Formula & Space group & Case & Theory & Remark & Average volume per atom [Å³/atom] & experiment \\
\hline
CuIn & No. 194 & +1.5% uniaxial strain along [1-100] & PBEsol & - & 18.3 & - \\
SiTeY$_{2}$ & No. 141 & - & MACE-MPA-0 (machine-learned potential) & - & 27.6 & - \\
Ba$_{4}$Pd$_{3}$PtTe$_{4}$ & No. 5 & - & PBEsol & - & 28.3 & - \\
ordered Cd$_{0.75}$Hg$_{0.25}$SbAs & No. 160 & +1.5% biaxial strain in the (0001) plane & CHGNet 0.3.0 (machine-learned potential) & doubtful: it relaxed to a cell whose proportions differ from the given one's by over 8% & 27.7 & - \\
dimolybdenum nitride & No. 166 & at 8 GPa & HISS & - & 11.4 & Mo2N (I41/amd) at ambient pressure: volume 11.76 Å³/atom (diffraction) \\
D022 Ni$_{3}$V & No. 139 & - & vdW-DF2 & - & 12.0 & volume 11.31 Å³/atom (diffraction) \\
tetradymite-type Bi$_{2}$SeTe$_{2}$ & No. 166 & -3% uniaxial strain along [1-100] & r2SCAN+D3(BJ) & - & 32.6 & - \\
BaLiSn & No. 194 & - & PBEsol & - & 30.8 & - \\
AgAlF$_{6}$In$_{2}$ & No. 225 & - & PBEsol & - & 15.0 & - \\
MgPdPtZr & No. 216 & - & HSE03 & - & 17.2 & - \\
ordered CuIn$_{0.5}$Ga$_{0.5}$O$_{2}$ & No. 58 & - & PET-MAD-S 1.6+D3(BJ) (machine-learned potential) & - & 12.1 & - \\
Ba$_{2}$O$_{6}$PbPt$_{2}$Sr & No. 8 & -0.8% biaxial strain in the (010) plane & r2SCAN & - & 16.4 & - \\
Cd2SeTe & I-42d & at 1.5 GPa & PBEsol & - & 30.1 & - \\
Ca$_{2}$S$_{3}$Sr & No. 164 & - & r2SCAN & - & 24.6 & - \\
AlFe$_{3}$Ni$_{2}$ & No. 156 & - & HISS & - & 12.9 & - \\
AlF$_{5}$Sn & No. 71 & - & HSE06 & - & 15.0 & - \\
SrAlF6 & Fm-3m & +1.2% biaxial strain in the (001) plane & PBEsol & - & 18.9 & - \\
Hg2Te2Se3S & Cm & +0.75% biaxial strain in the (001) plane & r2SCAN+D3(BJ) & - & 27.2 & - \\
H2AlCoO4 & Cm & - & rVV10 & - & 8.3 & - \\
Ca$_{2}$O$_{8}$Sn$_{3}$ & No. 12 & +1% uniaxial strain along [010] & rigid-ion Morse (force field) & - & 14.0 & - \\
Cs2RuO2Cl4 & I4/mmm & - & LDA & - & 25.4 & - \\
O$_{4}$Ti$_{3}$ & No. 139 & - & HISS & - & 9.7 & - \\
CaSnCl4 & C2/m & - & LDA & - & 26.3 & - \\
LaPRh & No. 109 & - & HSE06 & - & 20.3 & - \\